vacancy-ordered double perovskite cesium chlorostannate, (110)-oriented surface, 3.7 Å slab by HSE06@PBE => computed lowest direct bandgap 4.543 eV [experiment: bulk Cs2SnCl6 (cubic vacancy-ordered double perovskite, Fm-3m): optical gap = 3.97 eV (powder, UV-visible reflectance/absorption)]
monoclinic InGaAl2P4 [Cm, no. 8], (010)-oriented surface, 7.9 Å slab by HSE06@PBE => computed lowest direct bandgap 2.390 eV
Ge2SeS [Pmc21], sheet, 2 layers by HSE06@PBE => computed lowest direct bandgap 1.828 eV [experiment: bulk Ge2SeS (alloy, Pnma): smallest direct gap = 1.38 eV (polarised absorption and photoreflectance)]
hexagonal ScY2AlO6 [P-6m2, no. 187], (11-20)-oriented surface, 5.3 Å slab by HSEsol => computed lowest direct bandgap 4.350 eV
orthorhombic LiBiSeTe [Pmn21, no. 31], (100)-oriented surface, 4.4 Å slab by rev-vdW-DF2 => computed lowest direct bandgap 1.253 eV
orthorhombic GaTeCl [Pnnm, no. 58] by PBE+D3 => computed lowest direct bandgap 2.237 eV
indium monophosphide, (110)-oriented surface, 12.5 Å slab by HSE06@PBE => computed lowest direct bandgap 1.752 eV [experiment: bulk InP (F-43m): band gap = 1.34 eV (298 K)]
trigonal CaMg2Sb2 [P-3m1, no. 164], (0001)-oriented surface, 7.5 Å slab by HSE06@PBE => computed lowest direct bandgap 2.305 eV
monoclinic ordered Sn0.5Ge0.5S [P21/m, no. 11], isolated sheet, 1 layer thick by r2SCAN => computed lowest direct bandgap 1.660 eV
rock-salt KCl [Fm-3m], (110) surface, 6.6 Å film by HSE06@PBE => computed lowest direct bandgap 5.365 eV [experiment: bulk KCl (Fm-3m): band gap = 8.7 eV]
rhombohedral ordered Ga0.6Al0.4As [R3m, no. 160], (11-20)-oriented surface, 8.1 Å slab by PBE => computed lowest direct bandgap 1.358 eV [experiment: Ga0.6Al0.4As (alloy, F-43m): band gap = 1.92 eV (film, 296 K, band-edge photoluminescence peak energy, composition by AES)]
ordered Sn0.5Si0.5O2, (100) surface slab, ca. 9 Å thick, in the ordered crystal's own setting, outermost O sites occupied by Se by WC => computed lowest direct bandgap 0.473 eV
monoclinic barium tellurite [P21/m, no. 11], (001)-oriented surface, 20.3 Å slab by SCAN => computed lowest direct bandgap 3.076 eV [experiment: bulk BaTeO3 (P21/m): smallest direct gap = 3.8 eV (powder, diffuse reflectance)]
4H-stannic sulfide, isolated sheet, 3 monolayers by HSEsol => computed lowest direct bandgap 2.337 eV [experiment: bulk SnS2 (P-3m1): smallest direct gap = 2.88 eV (optical measurement)]
monoclinic WMo3SSe7 [Cm, no. 8], isolated sheet, 1 layer thick by HSE06@PBE => computed lowest direct bandgap 2.048 eV
rhombohedral boron nitride, isolated sheet, 3 monolayers by r²SCAN+rVV10 => computed lowest direct bandgap 5.069 eV [experiment: BN (hexagonal (layered), P63/mmc): smallest direct gap = 6.42 eV (film, 300 K, photocurrent excitation spectroscopy)]
AlH3 [Pnnm], (010) surface, 3.7 Å film by HSE03 => computed lowest direct bandgap 4.184 eV [experiment: bulk AlH3 (R-3c): optical gap = 3.72 eV (powder, UV-vis diffuse reflectance absorption edge)]
tetragonal zirconium(IV) oxide [P42/nmc, no. 137], (100)-oriented surface, 5.4 Å slab by r2SCAN => computed lowest direct bandgap 3.077 eV [experiment: ZrO2 (tetragonal, P42/nmc): smallest direct gap = 5.87 eV (film, nanostructure, 5 nm layers in Al2O3 nanolaminate, Al2O3 absorption subtracted, optical transmission and reflection)]
rhombohedral SnGeSSe [R3m, no. 160] by HSE06@PBE => computed lowest direct bandgap 0.462 eV
3R-tungsten(IV) sulfide [R3m, no. 160], isolated sheet, 3 monolayers by LDA => computed lowest direct bandgap 1.782 eV [experiment: bulk WS2 (3R, R3m): smallest direct gap = 2.06 eV (77 K, A exciton transition energy, exciton binding not added)]
NaNbS2 [P63/mmc], (10-10) surface, 5.9 Å film by HSE06@PBE => computed lowest direct bandgap 0.787 eV
orthorhombic germanium(II) sulfide by HSE06@PBE => computed lowest direct bandgap 1.770 eV [experiment: smallest direct gap = 1.59 eV (single crystal, 295 K, photoreflectance)]
zircon-type LuPO4 [I41/amd], (110) surface, 9.6 Å film by PBEsol => computed lowest direct bandgap 4.701 eV [experiment: bulk LuPO4 (I41/amd): band gap = 8.3 eV]
rocksalt lead monoselenide, (001)-oriented surface, 15.3 Å slab by LDA => computed lowest direct bandgap 0.557 eV [experiment: bulk PbSe (rocksalt, Fm-3m): smallest direct gap = 0.29 eV (300 K, direct)]
orthorhombic ordered SnS0.5Se0.5 [Pmn21, no. 31] by HSE06@PBE => computed lowest direct bandgap 1.144 eV
PbF2, (001) film, about 8 Å thick, with Sr for the outermost Pb by PBEsol => computed lowest direct bandgap 4.689 eV
trigonal hafnium(IV) oxide [P-3m1, no. 164], isolated sheet, 1 layer thick by HSE06@PBE => computed lowest direct bandgap 6.969 eV [experiment: bulk HfO2 (phase not stated): smallest direct gap = 5.9 eV]
orthorhombic B5N2P3 [Imm2, no. 44] by r2SCAN => computed lowest direct bandgap 0.951 eV
low cristobalite (silicon(IV) oxide), (100)-oriented surface, 7.6 Å slab by HSE06 => computed lowest direct bandgap 7.383 eV [experiment: bulk SiO2 (P42/mnm): optical gap = 8.75 eV (single crystal, 290 K, optical absorption threshold)]
trigonal CaGaGeH [P3m1, no. 156], (11-20)-oriented surface, 6.2 Å slab by HSE06@PBE => computed lowest direct bandgap 0.921 eV
1T-SnSSe, isolated sheet, 2 monolayers by PBE0@PBE => computed lowest direct bandgap 2.653 eV
monoclinic ordered Hf0.5Ti0.5O2 [C2/m, no. 12] by RPBE => computed lowest direct bandgap 3.044 eV